[PBE] Ag2CoCu (Pmm2), under an applied pressure of 12 GPa: density of states within about 0.2 eV of the Fermi energy = 0.865 states/eV per atom, spin polarisation in the vicinity of the Fermi level = -64.27 %, highest spin moment of any atom = 1.534 Bohr magnetons
[PBE] zinc-blende gallium nitride: formation energy from the elements = -0.46 eV/atom [lab value: GaN (P63mc): formation enthalpy -130 kJ/mol (a quantity whose measured values have been debated)]
[PBEsol] Cd3ZnSe4 (Cm), -1% biaxial strain in the (010) plane: largest Cd–ligand distance in the first coordination shell = 2.646 Å, ε_zz (z normal to the (010) plane) = 1.118 %
[PBEsol] 4H-silicon carbide, uniaxial strain ∥ [11-20]: -1%: E(ε) − E(0) = 1.750 meV/atom, uniaxial stress (+ tensile, − compressive) = -4.761 GPa
[PBE] CSi3O8 (P3m1) (remark: doubtful): harmonic mean of the directional hole effective masses = 1.429 m_e
[SevenNet-0 (machine-learned potential)] KNbS3 (R3m) (remark: without LO-TO splitting): top zone-centre optical mode = 462 cm-1
[LAK] SiTa (Cmmm): density of states within about 0.2 eV of the Fermi energy = 0.360 states/eV per atom, mean carrier speed at the Fermi energy = 9.034 10⁵ m/s
[PBE] pyrite-type CdSe2 (Pa-3): volume per atom = 25.6 Å³ per atom
[PET-OMAD-S (machine-learned potential)] cubic cadmium sulfide (F-43m), (110) plane strained biaxially by -1.5%, remaining dimensions unchanged: E(ε) − E(0) = 4.720 meV/atom, average in-plane normal stress (+ tensile, − compressive) = -2.108 GPa
[HSE06] zinc silicon nitride (P21/c), -1.5% (001) biaxial strain: theoretical smallest valence-to-conduction band gap at the same k-point = 4.702 eV
[r2SCAN+rVV10] FeI2 (P-3m1), -1% uniaxial strain along [11-20]: length of lattice vector a = 3.998 Å, lattice parameter c = 6.744 Å, crystallographic density D_x = 5.541 g/cm3, avg. NN distance r_NN = 2.807 Å, distance from iodine to the closest atom in its first coordination shell = 2.807 Å, largest I–ligand distance in the first coordination shell = 2.821 Å [lab value: unstrained FeI2 (CdI2 type, P-3m1): a = 4.05 Å; unstrained FeI2 (P-3m1): density 5.315 g/cm³]
[MS2] lithium manganese silicate (Fmm2): highest spin moment of any atom = 4.318 Bohr magnetons
[PET-OMat-S (machine-learned potential)] AgCu2Ni (P-3m1): formation energy from the elements = 0.13 eV/atom
[MACE-MPA-0 (machine-learned potential)] C5Ge2Si4Ta3 (Cm): volume per atom = 12.6 Å³ per atom
[PET-OMat-S+D3(BJ) (machine-learned potential)] Ga3InS2Se2 (P3m1), +3% (0001) biaxial strain: volume per atom = 25.2 Å³ per atom
[PBEsol] ordered W0.5Mo0.5O2 (P-421m) (remark: doubtful: it includes the strain energy of another functional's geometry): formation energy from the elements = -2.01 eV/atom
[LDA] Ge2ZrSnO6 (R3m), at 3 GPa: volume per atom = 13.2 Å³ per atom
[PBEsol+D3(BJ)] CuPt-ordered In0.5Ga0.5Sb (R3m) (remark: doubtful): density of states within about 0.2 eV of the Fermi energy = 0.024 states/eV per atom
[PBEsol] titanium dioxide (Fd-3m): volume per atom = 24.2 Å³ per atom [lab value: TiO2 (P42/mnm): volume 10.40 Å³/atom (diffraction)]
[PBE] Ir2TiZn (Fm-3m) (remark: without LO-TO splitting): top zone-centre optical mode = 237 cm-1
[PET-OMat-S+D3(BJ) (machine-learned potential)] Sb2Te3 (R-3m): bulk modulus K = 25 GPa [lab value: bulk modulus 40 GPa (equation of state with B' = 4.0)]
[HSEsol] Cd3S2Se (P3m1): theoretical VBM–CBM gap = 1.72 eV
[PBE0] ordered Sn0.25Ge0.625Si0.125 (P3m1), -2.4% (0001) biaxial strain: theoretical VBM–CBM gap = 0.00 eV
[rVV10] platinum disulfide (P-3m1), +1% (0001) biaxial strain: E(ε) − E(0) = 2.363 meV/atom, average in-plane normal stress (+ tensile, − compressive) = 1.985 GPa